Within HSE, Be2SbN3 in Cmc21 (remark: doubtful: two programs disagree under PBEsol) is found to have a mean distance from the Sb site to its 4 nearest neighbours of 1.991 Å.
Sr3Mg2Sb4 in C2/m was studied in r²SCAN, where its energy of formation equals -1.0 eV/atom.
LiVPtCd in F-43m was studied in r²SCAN, where its elastic constant C44 equals 67.42 GPa, its Poisson's ratio (Hill average) equals 0.352, its longitudinal speed of sound in a polycrystal equals 4.441 km/s, its transverse speed of sound in a polycrystal equals 2.119 km/s and its elastic Debye temperature equals 288.1 K.
Ge2H12B2N2 in P2_1/c (under 4 GPa) was studied in HSE, where its computed band gap equals 4.5 eV.
Within HSE06+D3, C5H8NO3PS in P2_1/c is found to have a computed band gap of 3.6 eV.
cubic CoO in Fm-3m ((110) biaxial strain, ε = +0.8%) was studied in PBEsol+SOC (remark: not the ground state), where its density of states within about 0.2 eV of the Fermi level equals 1.935 states/eV per atom, its largest spin moment on one atom equals 2.347 μB and its largest orbital moment on one atom, in size equals 0.165 μB. Measurements on unstrained CoO (rock salt, Fm-3m) find an ordered moment of 3.8 μB (for Co).
RuCoIr6 in P4/mmm was studied in LAK, where its density of states within about 0.2 eV of the Fermi level equals 1.045 states/eV per atom.
Cs3AuGe4 in Pmmn was studied in GGA-PBEsol (remark: doubtful), where its hole mass (harmonic mean over directions) equals 0.398 m_e.
Ti2SiN in R-3m was studied in PET-MAD-S 1.6 (machine-learned potential), where its shear modulus (Hill average) equals 98.80 GPa, its Young's modulus (Hill average) equals 245.8 GPa, its elastic constant C11 equals 257.5 GPa, its elastic constant C12 equals 71.63 GPa, its elastic constant C13 equals 120.8 GPa and its elastic constant C33 equals 325.8 GPa.
Within HSE12s, EuMg5 in P6/mmm is found to have a volume of 28 Å³/atom. In the lab, EuMg5 (P63/mmc) shows a volume of 28.07 Å³/atom (diffraction).
Within HSE, TaW2Ti4Cu2 in C2/m (remark: doubtful: it includes the strain energy of another functional's geometry) is found to have an energy of formation of 0.1 eV/atom.
CoPd2Ni5 in Cmmm was studied in PET-OMat-S (machine-learned potential), where its bulk modulus equals 179 GPa.
Within HSE, MgLi2SnS4 in P-42m (remark: doubtful) is found to have a mean electron mass of 0.31 m_e.
K2PdNiH6 in P-3m1 was studied in GGA-PBEsol, where its volume equals 13 Å³/atom.
Within DFT-LDA, Cu3Au-type HfIr3 (under 2 GPa) is found to have a bulk modulus of 333 GPa. Experiment gives HfIr3 (Pm-3m) at ambient pressure a bulk modulus of 297.9 GPa (sound velocity).
Within r²SCAN, LuTaN2 in P6_3/mmc is found to have a density of states within about 0.2 eV of the Fermi level of 0.012 states/eV per atom, a shear modulus (Hill average) of 192.0 GPa, a Young's modulus (Hill average) of 466.7 GPa, an elastic constant C11 of 521.7 GPa, an elastic constant C12 of 151.3 GPa and an elastic constant C13 of 141.1 GPa.
Within r²SCAN, Cu3Co in Immm is found to have a net moment of 0.5 μB/atom.
Within BEEF-vdW, Li2GeBr4 in I4/mmm is found to have a mean electron mass of 0.25 m_e.
CaMn2As2 in P-3m1 was studied in GGA-PBEsol (remark: not the ground state), where its density equals 5.489 g/cm³, its mean distance to the nearest neighbour equals 2.474 Å, its lattice constant a equals 3.890 Å, its lattice constant c equals 6.921 Å and its mean distance from the As site to its 4 nearest neighbours equals 2.378 Å.
gamma-Li3PO4 ((010) biaxial strain, ε = +3%) was studied in vdW-DF, where its computed smallest direct gap equals 6.015 eV. Experiment gives unstrained Li3PO4 (Pnma) an optical gap of 8.37 eV (single crystal, 78 K, optical absorption edge at K = 100 cm-1).
Within GGA-PBEsol, Nb3TaMo4 in P4/mmm is found to have a volume of 16 Å³/atom.
Ta2HfGe3C6 in P3m1 was studied in GGA-PBEsol, where its bulk modulus equals 179 GPa.
Mo3GaC2 in P6_3/mmc was studied in r²SCAN, where its density equals 8.539 g/cm³, its mean distance to the nearest neighbour equals 2.223 Å, its lattice constant a equals 3.069 Å, its lattice constant c equals 18.20 Å and its mean distance from the Mo site to its first shell of neighbours equals 2.142 Å.
Within HSE06+BSE, Cs2ScAgBr6 in Fm-3m is found to have a binding energy of the lowest direct exciton of 1.042 eV, an energy of the lowest bright exciton of 3.371 eV and a refractive index at 589 nm with excitons of 2.070.